{"compound": "ilmenite-type ZnSnO3", "space_group": "R-3", "method": "HSE", "calculated band gap [eV]": 3.40, "experiment": "optical gap 3.7 eV (at an unstated temperature, by optical absorption)"}
{"compound": "tetragonal Ru2CaGe2", "space_group": "I4/mmm, no. 139", "method": "r²SCAN", "formation enthalpy [eV atom⁻¹]": -0.56}
{"compound": "triclinic Pt5Ni6", "space_group": "P1, no. 1", "system": "spin polarisation off", "method": "r²SCAN", "volume per atom [A^3/atom]": 12.8}
{"compound": "trigonal K2TeO3", "space_group": "P-3, no. 147", "method": "HSE", "magnetic moment [μB/atom]": 0.00}